trigonal Hg3S2Se (P31m)
functional: DFT-PBEsol
volume: 26 Å³/atom

monoclinic Sc2Se2O6ClF (Pm)
functional: DFT-PBEsol
transverse speed of sound in a polycrystal: 2.472 km/s
elastic Debye temperature: 322.3 K

trigonal W3SnS6Se2 (P3m1)
functional: r²SCAN+D3(BJ)
computed band gap: 0.0 eV

tetragonal ordered ZrCuSiAs0.5P0.5 (P4mm)
functional: PET-OMat-S (machine-learned potential)
lowest optical phonon at the zone centre (negative if imaginary): 100.6 cm⁻¹

SrPtGa3 (I4mm), at 5 GPa
functional: hybrid DFT (HSE06)
volume: 19 Å³/atom

orthorhombic Zr2WGe2Si4 (C222), constrained to the Ta2WGe2Si4 lattice
functional: hybrid DFT (HSE06)
computed band gap: 0.0 eV

tetragonal ScTi3Ag4 (I4mm)
functional: DFT (r2SCAN)
volume: 18 Å³/atom

orthorhombic ordered KNa0.5Li0.5S0.5Se0.5 (Pmm2)
functional: vdW-DF-C09
bulk modulus: 27 GPa

In4AlP4Sb (Imm2)
functional: PET-OMAD-S (machine-learned potential)
elastic Debye temperature: 271.0 K

TiMo3 (Fm-3m)
functional: r²SCAN+rVV10
volume: 16 Å³/atom

monoclinic Sr2PdIn3 (Cm)
functional: DFT (r2SCAN)
mean distance from the Pd site to its 4 nearest neighbours: 2.800 Å

trigonal SbSCl (P3m1)
functional: rev-vdW-DF2
volume: 26 Å³/atom

CuCl3 (C2/m)
functional: r²SCAN+D3(BJ)
net magnetic moment: 0.0 μB/atom

trigonal BaInGeH (P3m1), constrained to the SrInGeH lattice
functional: HISS
computed band gap: 1.1 eV

rhombohedral PbBrI (R-3m), (0001) plane strained biaxially by +2%
functional: DFT (LDA)
lowest optical phonon at the zone centre (negative if imaginary): 19.11 cm⁻¹

monoclinic K3TaSe3S (Cm)
functional: hybrid DFT (HSE06)
lowest optical phonon at the zone centre (negative if imaginary): 43.78 cm⁻¹

tetragonal YOBr (P4/nmm), constrained to the LaOBr lattice
functional: MN12-L
computed smallest direct gap: 4.167 eV

monoclinic Nb2Cu (P21/m), constrained to the V2Cu lattice
functional: r²SCAN+SOC
density of states within about 0.2 eV of the Fermi level: 0.502 states/eV per atom

Ba2HoSbO6 (Fm-3m), -4.5% biaxial strain in the (001) plane
functional: DFT-PBEsol
remark: not the ground state
volume: 14 Å³/atom

tetragonal CaSn2Sb (P4/mmm), (001) plane strained biaxially by -3%
functional: DFT (LDA)
remark: without LO-TO splitting
highest zone-center phonon frequency: 202 cm-1

cubic InPO4 (F-43m)
functional: vdW-DF2
bulk modulus: 80 GPa
experimental value: InPO4 (Cmcm): bulk modulus 97 GPa (powder, synchrotron XRD in a diamond anvil cell)

Ca2RuRhGe2 (P-4m2)
functional: DFT-PBEsol
bulk modulus: 76 GPa

Sr2MgBi2 (Cmc21)
functional: PET-OMat-S (machine-learned potential)
shear modulus (Hill average): 15.01 GPa
Young's modulus (Hill average): 37.76 GPa
Poisson's ratio (Hill average): 0.258
longitudinal speed of sound in a polycrystal: 2.866 km/s
transverse speed of sound in a polycrystal: 1.636 km/s
elastic Debye temperature: 163.1 K

triclinic K6B2AsP3 (P1)
functional: DFT (r2SCAN)
lowest optical phonon at the zone centre (negative if imaginary): 64.12 cm⁻¹
mean electronic relative permittivity: 4.085
long-wavelength refractive index (mean over directions): 2.021